{"compound": "gray As", "space_group": "R-3m", "system": "-1% uniaxial strain along [11-20]", "method": "LDA", "remark": "without LO-TO splitting", "highest-frequency Γ mode without LO–TO splitting [cm⁻¹]": 234, "measured": "unstrained As (R-3m): highest zone-centre phonon 257 cm⁻¹ (A1g mode, crystalline arsenic, Raman)"}
{"compound": "Cu3Au-type NbIr3", "system": "under uniaxial strain of +2% in the [110] direction", "method": "r2SCAN", "volume per atom [Å3/atom]": 15.0, "measured": "unstrained NbIr3 (Pm-3m): volume 14.72 Å³/atom (diffraction)"}
{"compound": "CoNi3 intermetallic", "space_group": "I4/mmm", "method": "PET-OMat-S (machine-learned potential)", "formation enthalpy [eV per atom]": 0.00}
{"compound": "Sn2Ge4Se2Te3S", "space_group": "Cm", "method": "PBEsol", "remark": "doubtful: the cell and its end members may not have kept one structure", "E_mix (ref. SnGe2SeTe2 and SnGe2SeS2, both P3m1) [meV per atom]": 17.05}
{"compound": "ZrRuTe", "space_group": "F-43m", "system": "+0.8% uniaxial strain along [111]", "method": "PBEsol", "remark": "without LO-TO splitting", "highest-frequency Γ mode without LO–TO splitting [cm⁻¹]": 215}
{"compound": "thallium gallium aluminum arsenide (TlGa3Al2As6)", "space_group": "P3m1", "system": "using the TlGa3Al2P6 cell parameters", "method": "r2SCAN", "remark": "without LO-TO splitting", "highest-frequency Γ mode without LO–TO splitting [cm⁻¹]": 426}
{"compound": "W2TiSi2C5", "space_group": "R3m", "method": "r2SCAN", "electronic density of states near the Fermi level (within about 0.2 eV) [states/eV per atom]": 0.335}
{"compound": "MgCd5S6", "space_group": "Cm", "method": "PBEsol", "min. optical phonon freq. at Γ (imag. as negative) [cm⁻¹]": 43.05, "direction-averaged optical dielectric constant": 5.864, "directionally averaged long-wavelength refractive index": 2.422}